Computed values

## In8NaSr in P4/mmm, no. 123
r²SCAN results
volume: 28.9 Å³/atom

## I2OsS2Ti in Imm2, no. 44
r²SCAN+rVV10 results
volume: 23.8 Å³/atom

## CaH2O4Si in Fdd2, no. 43
r²SCAN+rVV10 results
volume: 9.6 Å³/atom

## BaB2O3F2 in P63cm
r²SCAN results
volume: 10.9 Å³/atom

## K2NiP2 in Pnma
r²SCAN results
volume: 24.4 Å³/atom
measured: K2NiP2 (Cmcm): volume = 24.76 Å³/atom (diffraction)

## As3Li15Sb2 in P63/mmc, no. 194
r²SCANh results
volume: 17.4 Å³/atom

## Cs4Si5 in Cm, no. 8, non-spin-polarized
r²SCAN results
volume: 42.2 Å³/atom

## C3N6Sm2 in C2/m, no. 12
r²SCAN results
volume: 13.6 Å³/atom

## BiCuK2 in Cmcm, no. 63
r²SCAN+rVV10 results
volume: 33.1 Å³/atom

## CsRbTe2 in P-6m2, no. 187
r²SCAN results
volume: 51.5 Å³/atom

## AsCuKNa in Pmmn, no. 59
r²SCAN results
volume: 24.4 Å³/atom

## neptunyl(VI) fluoride (NpO2F2) in R-3m, no. 166
r²SCAN+rVV10 results
volume: 15.1 Å³/atom

## EuH4Zn in P21/m, no. 11
r²SCAN results
volume: 11.2 Å³/atom

## Gd2Pb in P63/mmc, no. 194
r²SCAN results
volume: 29.2 Å³/atom

## caesium metavanadate (CsVO3) in Pbcm, no. 57
GGA-PBE results
volume: 22.9 Å³/atom
measured: volume = 19.11 Å³/atom (diffraction)

## LaPtBe in I41md
r²SCAN results
volume: 20.5 Å³/atom

## B2CoMn in Pmn21, no. 31
r²SCAN results
volume: 8.0 Å³/atom

## AuBrCl2Cs in P4/mmm, no. 123
r²SCAN+rVV10 results
volume: 30.6 Å³/atom

## Be2PtRu in Fm-3m, no. 225
r²SCAN results
volume: 10.9 Å³/atom

## AsSb2Te2Tl in P-3m1, no. 164
r²SCAN+rVV10 results
volume: 29.9 Å³/atom

## SnAsPS in Pmn21
r²SCAN+rVV10 results
volume: 23.0 Å³/atom

## HfSi4Zr in Amm2, no. 38
r²SCAN results
volume: 16.5 Å³/atom

## EuNi2Sb2 in I4/mmm, no. 139
GGA-PBE results
volume: 20.9 Å³/atom

## Pb7Pd in I4/m, no. 87
r²SCAN results
volume: 29.2 Å³/atom